{"formula": "2H-gallium monosulfide", "case": "temperature: 300", "observed": "thermal conductivity = 10 W/(m K) (single crystal, in the basal plane, 295 K, steady-state heat flow)", "xc": "HSE06+D3", "lattice thermal conductivity (LTC) along the highest-LTC direction, HSE06-BTE, 300 K [W/(m·K)]": 38.93, "isotropic average of κl at 300 K in the absence of isotopic disorder (HSE06 Boltzmann transport calculation) [W/(m·K)]": 29.07, "four-phonon scattering fraction for heat-carrying phonons at 300 K (BTE, HSE06) [%]": 11.4, "phonon mean free path at 50% cumulative lattice thermal conductivity at 300 K (BTE, HSE06) [nm]": 127.8, "BTE-calculated a-axis lattice thermal conductivity κL at T = 300 K at the HSE06 level [W/(m·K)]": 38.93, "κL along b at 300 K (BTE, HSE06) [W/(m·K)]": 38.93}
{"formula": "rhombohedral YTlSe2", "sg": "R-3m", "case": "temperature: 300", "xc": "hybrid DFT (HSE06)", "lattice thermal conductivity (LTC) along the highest-LTC direction, HSE06-BTE, 300 K [W/(m·K)]": 1.41, "isotropic average of κl at 300 K in the absence of isotopic disorder (HSE06 Boltzmann transport calculation) [W/(m·K)]": 1.20, "four-phonon scattering fraction for heat-carrying phonons at 300 K (BTE, HSE06) [%]": 23.7, "phonon mean free path at 50% cumulative lattice thermal conductivity at 300 K (BTE, HSE06) [nm]": 4.5, "BTE-calculated a-axis lattice thermal conductivity κL at T = 300 K at the HSE06 level [W/(m·K)]": 1.41, "κL along b at 300 K (BTE, HSE06) [W/(m·K)]": 1.41}
{"formula": "B4 magnesium selenide", "case": "temperature: 300", "xc": "hybrid DFT (HSE06)", "lattice thermal conductivity (LTC) along the highest-LTC direction, HSE06-BTE, 300 K [W/(m·K)]": 26.23, "isotropic average of κl at 300 K in the absence of isotopic disorder (HSE06 Boltzmann transport calculation) [W/(m·K)]": 25.73, "four-phonon scattering fraction for heat-carrying phonons at 300 K (BTE, HSE06) [%]": 18.0, "phonon mean free path at 50% cumulative lattice thermal conductivity at 300 K (BTE, HSE06) [nm]": 85.5, "BTE-calculated a-axis lattice thermal conductivity κL at T = 300 K at the HSE06 level [W/(m·K)]": 22.18, "κL along b at 300 K (BTE, HSE06) [W/(m·K)]": 22.18}
{"formula": "tetragonal Ga2BiS4", "sg": "P4/nnc", "xc": "hybrid DFT (HSE06)", "lattice thermal conductivity (LTC) along the highest-LTC direction, HSE06-BTE, 300 K [W/(m·K)]": 6.54}
{"formula": "orthorhombic Ta2SrBaO7", "sg": "Immm", "xc": "hybrid DFT (HSE06)", "lattice thermal conductivity (LTC) along the highest-LTC direction, HSE06-BTE, 300 K [W/(m·K)]": 5.67}
{"formula": "chalcopyrite ZnSiP2", "sg": "I-42d", "case": "temperature: 300", "xc": "hybrid DFT (HSE06)", "lattice thermal conductivity (LTC) along the highest-LTC direction, HSE06-BTE, 300 K [W/(m·K)]": 28.00, "isotropic average of κl at 300 K in the absence of isotopic disorder (HSE06 Boltzmann transport calculation) [W/(m·K)]": 28.46, "four-phonon scattering fraction for heat-carrying phonons at 300 K (BTE, HSE06) [%]": 5.9, "phonon mean free path at 50% cumulative lattice thermal conductivity at 300 K (BTE, HSE06) [nm]": 521.5, "BTE-calculated a-axis lattice thermal conductivity κL at T = 300 K at the HSE06 level [W/(m·K)]": 27.19, "κL along b at 300 K (BTE, HSE06) [W/(m·K)]": 27.19}
{"formula": "hexagonal Sc3GeN2", "sg": "P63/mmc", "case": "temperature: 300", "xc": "hybrid DFT (HSE06)", "remark": "without scattering by electrons; metallic, and in good metals electrons carry most of the heat; the lattice part leaves out scattering by electrons, so may be too high", "lattice thermal conductivity (LTC) along the highest-LTC direction, HSE06-BTE, 300 K [W/(m·K)]": 9.87, "isotropic average of κl at 300 K in the absence of isotopic disorder (HSE06 Boltzmann transport calculation) [W/(m·K)]": 9.44, "BTE-calculated a-axis lattice thermal conductivity κL at T = 300 K at the HSE06 level [W/(m·K)]": 9.87, "κL along b at 300 K (BTE, HSE06) [W/(m·K)]": 9.87, "c-axis κl at T = 300 K obtained by solving the BTE at the HSE06 level [W/(m·K)]": 7.40}
{"formula": "chalcopyrite CuBSe2", "sg": "I-42d", "xc": "hybrid DFT (HSE06)", "lattice thermal conductivity (LTC) along the highest-LTC direction, HSE06-BTE, 300 K [W/(m·K)]": 7.06}
{"formula": "orthorhombic AlZnSbTe", "sg": "Pca21", "case": "temperature: 300", "xc": "hybrid DFT (HSE06)", "lattice thermal conductivity (LTC) along the highest-LTC direction, HSE06-BTE, 300 K [W/(m·K)]": 12.54, "isotropic average of κl at 300 K in the absence of isotopic disorder (HSE06 Boltzmann transport calculation) [W/(m·K)]": 11.37, "four-phonon scattering fraction for heat-carrying phonons at 300 K (BTE, HSE06) [%]": 11.7, "phonon mean free path at 50% cumulative lattice thermal conductivity at 300 K (BTE, HSE06) [nm]": 232.5, "BTE-calculated a-axis lattice thermal conductivity κL at T = 300 K at the HSE06 level [W/(m·K)]": 9.93, "κL along b at 300 K (BTE, HSE06) [W/(m·K)]": 10.72}
{"formula": "monoclinic trizinc divanadate", "sg": "C2/m", "xc": "hybrid DFT (HSE06)", "lattice thermal conductivity (LTC) along the highest-LTC direction, HSE06-BTE, 300 K [W/(m·K)]": 3.82}
{"formula": "calciotantite (Ta4CaO11)", "xc": "hybrid DFT (HSE06)", "lattice thermal conductivity (LTC) along the highest-LTC direction, HSE06-BTE, 300 K [W/(m·K)]": 2.99}
{"formula": "trigonal ZrCdN2", "sg": "P3m1", "xc": "hybrid DFT (HSE06)", "lattice thermal conductivity (LTC) along the highest-LTC direction, HSE06-BTE, 300 K [W/(m·K)]": 8.79}
{"formula": "chalcopyrite silver selenogallate", "xc": "hybrid DFT (HSE06)", "lattice thermal conductivity (LTC) along the highest-LTC direction, HSE06-BTE, 300 K [W/(m·K)]": 1.24}
{"formula": "tetragonal BeMgSi2P4", "sg": "I-4", "xc": "hybrid DFT (HSE06)", "lattice thermal conductivity (LTC) along the highest-LTC direction, HSE06-BTE, 300 K [W/(m·K)]": 38.73}
{"formula": "NaGe3P3", "sg": "Pmc21", "case": "temperature: 300", "xc": "hybrid DFT (HSE06)", "lattice thermal conductivity (LTC) along the highest-LTC direction, HSE06-BTE, 300 K [W/(m·K)]": 8.77, "isotropic average of κl at 300 K in the absence of isotopic disorder (HSE06 Boltzmann transport calculation) [W/(m·K)]": 3.88, "four-phonon scattering fraction for heat-carrying phonons at 300 K (BTE, HSE06) [%]": 14.5, "phonon mean free path at 50% cumulative lattice thermal conductivity at 300 K (BTE, HSE06) [nm]": 25.3, "BTE-calculated a-axis lattice thermal conductivity κL at T = 300 K at the HSE06 level [W/(m·K)]": 8.77, "κL along b at 300 K (BTE, HSE06) [W/(m·K)]": 0.69}
{"formula": "monoclinic ZrNa2Te3", "sg": "C2/m", "xc": "hybrid DFT (HSE06)", "lattice thermal conductivity (LTC) along the highest-LTC direction, HSE06-BTE, 300 K [W/(m·K)]": 0.86, "HSE06 isotope effect P = κ_pure/κ_nat − 1 on the lattice thermal conductivity at 300 K [%]": 0.31}
{"formula": "orthorhombic GeMoO4", "sg": "Cmmm", "case": "temperature: 300", "xc": "hybrid DFT (HSE06)", "remark": "without scattering by spins", "lattice thermal conductivity (LTC) along the highest-LTC direction, HSE06-BTE, 300 K [W/(m·K)]": 23.79, "isotropic average of κl at 300 K in the absence of isotopic disorder (HSE06 Boltzmann transport calculation) [W/(m·K)]": 20.01, "BTE-calculated a-axis lattice thermal conductivity κL at T = 300 K at the HSE06 level [W/(m·K)]": 23.79, "κL along b at 300 K (BTE, HSE06) [W/(m·K)]": 15.59, "c-axis κl at T = 300 K obtained by solving the BTE at the HSE06 level [W/(m·K)]": 18.77}
{"formula": "alpha-hexaboron monoxide", "xc": "hybrid DFT (HSE06)", "lattice thermal conductivity (LTC) along the highest-LTC direction, HSE06-BTE, 300 K [W/(m·K)]": 296.26}
{"formula": "cubic ordered Hg0.75Cd0.25Te", "sg": "P-43m", "case": "temperature: 300", "xc": "hybrid DFT (HSE06)", "remark": "k-mesh untested", "lattice thermal conductivity (LTC) along the highest-LTC direction, HSE06-BTE, 300 K [W/(m·K)]": 1.10, "isotropic average of κl at 300 K in the absence of isotopic disorder (HSE06 Boltzmann transport calculation) [W/(m·K)]": 1.11, "BTE-calculated a-axis lattice thermal conductivity κL at T = 300 K at the HSE06 level [W/(m·K)]": 1.10, "κL along b at 300 K (BTE, HSE06) [W/(m·K)]": 1.10, "c-axis κl at T = 300 K obtained by solving the BTE at the HSE06 level [W/(m·K)]": 1.10}
{"formula": "CuGa2AsS2", "sg": "I-4m2", "xc": "hybrid DFT (HSE06)", "lattice thermal conductivity (LTC) along the highest-LTC direction, HSE06-BTE, 300 K [W/(m·K)]": 10.89}
{"formula": "triclinic aluminium orthovanadate", "sg": "P-1", "case": "temperature: 300", "xc": "hybrid DFT (HSE06)", "lattice thermal conductivity (LTC) along the highest-LTC direction, HSE06-BTE, 300 K [W/(m·K)]": 9.69, "isotropic average of κl at 300 K in the absence of isotopic disorder (HSE06 Boltzmann transport calculation) [W/(m·K)]": 8.43, "four-phonon scattering fraction for heat-carrying phonons at 300 K (BTE, HSE06) [%]": 6.2, "phonon mean free path at 50% cumulative lattice thermal conductivity at 300 K (BTE, HSE06) [nm]": 68.6, "BTE-calculated a-axis lattice thermal conductivity κL at T = 300 K at the HSE06 level [W/(m·K)]": 9.26, "κL along b at 300 K (BTE, HSE06) [W/(m·K)]": 8.50}
{"formula": "rhombohedral ordered Mg0.5Hg0.5O", "sg": "R-3m", "xc": "hybrid DFT (HSE06)", "lattice thermal conductivity (LTC) along the highest-LTC direction, HSE06-BTE, 300 K [W/(m·K)]": 25.85}
{"formula": "chalcopyrite zinc tin diphosphide", "sg": "I-42d", "xc": "hybrid DFT (HSE06)", "lattice thermal conductivity (LTC) along the highest-LTC direction, HSE06-BTE, 300 K [W/(m·K)]": 39.02, "HSE06 isotope effect P = κ_pure/κ_nat − 1 on the lattice thermal conductivity at 300 K [%]": 12.7}
{"formula": "orthorhombic GaZn2AgS4", "sg": "Pmn21", "case": "temperature: 300", "xc": "hybrid DFT (HSE06)", "lattice thermal conductivity (LTC) along the highest-LTC direction, HSE06-BTE, 300 K [W/(m·K)]": 5.42, "isotropic average of κl at 300 K in the absence of isotopic disorder (HSE06 Boltzmann transport calculation) [W/(m·K)]": 5.34, "four-phonon scattering fraction for heat-carrying phonons at 300 K (BTE, HSE06) [%]": 17.7, "phonon mean free path at 50% cumulative lattice thermal conductivity at 300 K (BTE, HSE06) [nm]": 200.4, "BTE-calculated a-axis lattice thermal conductivity κL at T = 300 K at the HSE06 level [W/(m·K)]": 5.22, "κL along b at 300 K (BTE, HSE06) [W/(m·K)]": 5.21}